First-principles data

Calculations on Mn6GaSnC2 (P4/mmm, tetragonal) with PBEsol yield a magnetization M of 0.70 Bohr magnetons per atom. Experimentally, unstrained ZnO (P63mc) has a volume of 11.90 Å³/atom (293 K, diffraction). With PBE+D3(BJ), we obtain for B1 zinc oxide (biaxially strained by +4.5% in the (001) plane) a V/N of 10.3 A^3/atom. Calculations on In2GaP3 (Imm2) (+1.6% uniaxial strain along [010]) with PET-OMAD-S (machine-learned potential) yield a V/N of 23.7 A^3/atom. With PBEsol, we obtain for SnPbGe2 (Pmm2, orthorhombic) (biaxially strained by -2.4% in the (100) plane) a largest Pb–ligand distance in the first coordination shell of 2.835 Å and a lattice strain perpendicular to the (100) planes of 2.550 %. Calculations on Tl2PbSnICl5 (Pmmm, orthorhombic) with PBE yield an electron effective mass m* of 0.26 mₑ. With PBE, we obtain for a freestanding sheet of SnReS4 an avg. NN distance r_NN of 2.433 Å, a thickness d from the bottommost to the topmost atom of 3.145 Å, a length of lattice vector a of 3.326 Å, a unit-cell edge length b of 6.297 Å and an average distance from the Sn site to its 6 nearest neighbors of 2.662 Å. With PBE, we obtain for SrPbTi2O6 (Imm2, orthorhombic) (+1.5% uniaxial strain parallel to [001]) a largest Pb–ligand distance in the first coordination shell of 3.310 Å and an average lateral strain of -0.180 %. With WC, we obtain for NbNi4Sn (F-43m, cubic) (remark: doubtful: the smearing may have much effect on the result) a magnetization M of 0.00 Bohr magnetons per atom. Calculations on ordered Zr0.75Hf0.25O2 (C2/c, monoclinic) with r2SCAN (remark: doubtful: it includes the strain energy of another functional's geometry) yield a total energy with respect to the P-4m2-ordered phase of -0.437 meV atom⁻¹. With r2SCAN, we obtain for tetragonal silicon disulfide (I-42d, tetragonal) (biaxially strained by +0.75% in the (001) plane) a strain energy per atom of 0.145 meV atom⁻¹ and an average in-plane stress (σ_xx + σ_yy)/2 (tensile > 0) of 0.197 GPa. Calculations on CoAuCu (P3m1, trigonal) (P = 5 GPa) with PBE yield a magnetization M of 0.00 Bohr magnetons per atom. Experiment gives CuS (P63/mmc) a formation enthalpy of -54 kJ/mol (298 K). Calculations on copper(II) sulfide (P4_2/mmc, tetragonal) with PBEsol yield a formation energy from the elements of -0.15 eV atom⁻¹. Calculations on In2GaN3 (Imm2, orthorhombic) with HSEsol yield a calculated min. direct gap of 1.020 eV. Calculations on alpha-GaPO4 (P3121) (-1.5% uniaxial strain along [11-20]) with PET-OMAD-S (machine-learned potential) yield a strain energy per atom of 0.500 meV atom⁻¹ and a uniaxial normal stress (compression negative) of -0.801 GPa. Calculations on 3R-calcium digermanide with WC yield a calculated band gap of 0.00 eV. Calculations on Cd2AsH (R3m, rhombohedral) (P = 2 GPa) with PBE yield a V/N of 20.4 A^3/atom. With PET-OMAD-S (machine-learned potential), we obtain for ScCdInO4 (R3m, rhombohedral) a V/N of 13.7 A^3/atom. Calculations on ordered VW0.5Mo0.5 (Fm-3m, cubic) with vdW-DF yield an incompressibility of 225 GPa. With r²SCAN+rVV10, we obtain for ordered W0.5Mo0.5O3 (P2_1/m, monoclinic) (-3% uniaxial strain parallel to [001]) an electron effective mass m* of 0.54 mₑ. Calculations on AlBNAs (P-6m2) with LDA yield a min. optical phonon freq. at Γ (imag. as negative) of 47.03 cm-1. With r2SCAN, we obtain for Zr2N (P4_2/mnm, tetragonal) a mass per unit volume of 6.734 g/cm3, an avg. NN distance r_NN of 2.270 Å, a length of lattice vector a of 5.416 Å, a lattice parameter c of 3.304 Å and an average distance from the Zr site to its 3 nearest neighbors of 2.271 Å. As measured, SrF2 (Fm-3m) has a bulk modulus of 68.08 GPa (fluorite, 300 K, isothermal, ultrasonic pulse). Calculations on strontiofluorite (strontium fluoride) with PET-MAD-S 1.6+D3(BJ) (machine-learned potential) yield an incompressibility of 75 GPa. With RPBE, we obtain for MnGa4 (Im-3m, cubic) (remark: doubtful) an average DOS within approximately ±0.4 eV of the Fermi level of 0.337 states/eV per atom. Calculations on ordered MnSe0.75Te0.25 (Pmm2, orthorhombic) (-3.6% uniaxial strain parallel to [100]) with r²SCANh yield a max. atomic spin moment m_s of 4.373 μB. With rigid-ion Morse (force field), we obtain for zinc chromite (I4_1/amd, tetragonal) (remark: doubtful) a min. optical phonon freq. at Γ (imag. as negative) of 161.0 cm-1. With LDA, we obtain for CsS2O6 (R-3m, rhombohedral) a calculated band gap of 0.72 eV. With PBEsol, we obtain for Cu3ISn2N (R3m) an average DOS within approximately ±0.2 eV of the Fermi level of 0.366 states/eV per atom. Calculations on Cu3MnSb2 (P4mm, tetragonal) with MACE-MPA-0 (machine-learned potential) yield a min. optical phonon freq. at Γ (imag. as negative) of 67.89 cm-1. Experiment gives ZnSe (F-43m) an electron mass of 0.1451 m_e (polaron mass, cyclotron resonance). With LDA, we obtain for zinc selenide (P6_422, hexagonal) an electron effective mass m* of 0.07 mₑ. Calculations on InBP2 (R3m, rhombohedral) (fixed GaBP2 cell) with PBE+D3(BJ) yield a calculated band gap of 0.00 eV. Measurements on unstrained TiH2 (Fm-3m) find a band gap of 0 eV (metallic, no gap). Calculations on fluorite-type titanium hydride (-1.2% uniaxial strain parallel to [111]) with WC yield a calculated band gap of 0.00 eV. In the lab, unstrained CuGaO2 (R-3m) shows a density of 6.034 g/cm³ (X-ray). With PBEsol, we obtain for copper gallium oxide (R3m, rhombohedral) (+2.25% uniaxial strain parallel to [11-20]) a length of lattice vector a of 3.228 Å, a lattice parameter c of 15.50 Å, a mass per unit volume of 5.781 g/cm3, an avg. NN distance r_NN of 1.896 Å, a distance from gallium to the closest atom in its first coordination shell of 1.847 Å and a largest Ga–ligand distance in the first coordination shell of 1.968 Å.